First-principles data

* ordered Mg0.5Zn0.5Te [R-3m, no. 166]: vdW-DF-C09 average volume per atom 25 Å³/atom
* HfZrSnS6 [P3m1], -2% biaxial strain in the (0001) plane: PBE+D3(BJ) average volume per atom 21 Å³/atom
* CsCl-type MgAu, at 10 GPa: r²SCAN+D3(BJ) average volume per atom 16 Å³/atom [lab value: MgAu (Pm-3m) at ambient pressure: volume 17.48 Å³/atom (diffraction)]
* ScBa2BiO6 [P4/mmm, no. 123], +4.5% biaxial strain in the (001) plane: DFT-PBE average volume per atom 17 Å³/atom
* cubic CsPbBr3, +1.5% uniaxial strain along [110]: DFT (r2SCAN) average volume per atom 42 Å³/atom [lab value: unstrained CsPbBr3 (Pm-3m): volume 40.45 Å³/atom (diffraction)]
* α-Ti, +1% biaxial strain in the (0001) plane: MACE-MPA-0 (machine-learned potential) average volume per atom 17 Å³/atom [lab value: unstrained Ti (P63/mmc): volume 17.66 Å³/atom (diffraction)]
* LiTaS3 [R3c, no. 161]: PET-OMAD-S+D3(BJ) (machine-learned potential) average volume per atom 18 Å³/atom
* Mo3P [I-42m, no. 121], -1.6% uniaxial strain along [100]: DFT-PBEsol average volume per atom 14 Å³/atom [lab value: unstrained Mo3P (I-42m): volume 14.46 Å³/atom (173 K, diffraction)]
* ordered AgCoAl0.5Ga0.5O3 [Pmm2, no. 25], spins ferromagnetic: DFT-PBE average volume per atom 12 Å³/atom
* zinc-blende ZnSe, -1.2% uniaxial strain along [110]: DFT-PBEsol average volume per atom 22 Å³/atom [lab value: unstrained ZnSe (F-43m): volume 22.76 Å³/atom (diffraction)]
* CuAu-ordered AlGaAs2 [P-4m2]: DFT-PBE average volume per atom 24 Å³/atom
* NaCl-type YBi: PET-OMat-S (machine-learned potential) average volume per atom 32 Å³/atom